| crystal | space group | system | functional | volume per atom [A^3/atom] | lab value |
|---|---|---|---|---|---|
| α-quartz GeO2 | P3221, trigonal | - | DFT-PBE | 14.3 | volume 13.53 Å³/atom (diffraction) |
| WNbSe2Te2 | P3m1, trigonal | - | PBE+D3(BJ) | 22.7 | - |
| RbK3Se2 | P6/mmm, hexagonal | - | DFT-PBEsol | 39.6 | - |
| TiZrO4 | Cmmm, orthorhombic | - | DFT-PBEsol | 11.5 | - |
| AuCu3-type ThSn3 | - | - | SevenNet-0 (machine-learned potential) | 27.0 | volume 26.31 Å³/atom (diffraction) |
| GeBi2I2 | R-3m, rhombohedral | - | PBE+D3(BJ) | 33.5 | - |
| YInAlGaO6 | R3, rhombohedral | biaxial ε∥ = -0.5%, (0001) plane | r2SCAN+D3(BJ)-ATM | 10.5 | - |
| HfMoCN | Pm, monoclinic | biaxial ε∥ = +0.5%, (001) plane | DFT-PBEsol | 11.7 | - |